Simulation summary

compound	symmetry	system	theory	remark	result	experiment
ZnRh₃Mg₄	No. 139	-	DFT (r2SCAN)	-	total magnetic moment per atom 0.00 Bohr magnetons per atom	-
HoCuGe	P63mc	-	DFT (r2SCAN)	-	average volume per atom 18.4 Å³ per atom	-
Zr₄MgN₅	No. 87	-	DFT (r2SCAN)	-	crystallographic density D_x 6.49 g/cm³; energy above the convex hull of competing phases 13 meV per atom; cohesive energy E_c 6.67 eV/atom; DOS at the Fermi level 0.21 per eV per atom	-
epsilon-Fe2N-type W₂C	-	-	DFT-PBEsol	-	crystallographic density D_x 17.05 g/cm³; energy above the convex hull of competing phases 83 meV per atom; DOS at the Fermi level 0.56 per eV per atom	W2C (hexagonal): density = 17.3 g/cm³ (theoretical (fully dense), approximate)
pyrite-type PtSb₂	No. 205	-	r²SCAN+rVV10	-	E_f -0.53 eV/atom	formation enthalpy = -161 kJ/mol (at 298 K, by direct synthesis calorimetry)
Al₅Cu₆	No. 65	-	DFT (r2SCAN)	-	average vacancy-set energy -0.39 eV	-
SrGe₃	No. 139	-	r²SCAN+rVV10	-	incompressibility 54 GPa	-
InSc₃Na₄Si₈O₂₄	No. 3	-	DD-RSH-CAM with spin-orbit coupling	-	theoretical energy band gap 8.90 eV	-
Th₃SrAs₄	No. 47	-	r²SCAN+rVV10	-	total magnetic moment per atom 0.00 Bohr magnetons per atom	-
Ga₂Ca₂O₅	No. 46	-	r²SCAN+rVV10	-	total magnetic moment per atom 0.00 Bohr magnetons per atom	-
Ca₉Si₅	No. 176	-	DFT (r2SCAN)	-	total magnetic moment per atom 0.00 Bohr magnetons per atom	-
Sn₂Bi₂Se₅	No. 164	-	HSE06+D3	-	total magnetic moment per atom 0.00 Bohr magnetons per atom	-
BaSn2	P-3m1	-	rev-vdW-DF2	-	theoretical energy band gap 0.00 eV	-
Cu5O2(AsO4)2	P-1	(111) surface	r²SCAN+U+rVV10	-	specific surface energy 0.79 J/m²	-
CdZn2Te3	Cc	face: (0 1 0), atoms: as cut	a search for surface states (r²SCAN+rVV10)	-	theoretical part of the energy gap E_g taken up by surface states 0.28 eV; theoretical extension of filled surface states into the gap from the valence band edge 0.00 eV; theoretical extent of unoccupied surface states into the band gap 0.28 eV	-
(111)-oriented Zn₃Ta₃C surface	No. 227	-	PET-MAD, on structures that it relaxed and DFT didn't	on the Zn side of (111), next to Ta	dissociation barrier of adsorbed H₂O (MLIP, on MLIP-relaxed structures) 0.55 eV; transition-state energy E_TS for dissociative adsorption of H₂O (ML force field for both relaxation and energies) -0.561 eV	-
zircon-type YAsO₄	-	-	DFT (r2SCAN)	-	elongation of the equilibrium morphology 1.72; particle flatness (Wulff model) 1; area fraction of the dominant facet family in the Wulff shape 63 %; Wulff-shape surface energy Σγ_hkl A_hkl/ΣA_hkl 0.87 J/m²; formation energy of a 5 nm nanoparticle -2.521 eV/atom; ECS sphericity 0.84	-
ZnCd₁₅Se₁₆	No. 229	-	B3LYP	-	crystallographic density D_x 6.51 g/cm³; energy above the convex hull of competing phases 254 meV per atom	-
Ga₂₄PdCo₁₁	No. 139	dilute Pd impurity	DFT (r2SCAN)	with the Pd on Ga	enthalpy of solution of the dopant -0.41 eV; dissolution energy per dopant atom at saturation 0.67 eV; solute misfit volume ΔV 2.2 Å³	-
Cr₂MnSe₄	No. 12	-	hybrid DFT (HSE06)	-	theoretical energy band gap 1.27 eV	-
InGe₂SbTe₅	No. 156	-	r²SCAN+rVV10	-	E_f -0.14 eV/atom	-
(010)-oriented Nb₇LiO₁₂ surface	No. 14	-	DFT (r2SCAN)	-	E_vac − E_VBM 5.27 eV	-
Mg3TiO4	Pm-3m	-	DFT (r2SCAN)	-	average volume per atom 9.6 Å³ per atom	-
In₂AuNi	No. 164	-	DFT (r2SCAN)	-	average volume per atom 19.7 Å³ per atom	-